DFT results

## cubic ScB12
DFT-PBEsol results
volume: 7.7 A^3/atom
measured: volume 7.80 Å³/atom (diffraction)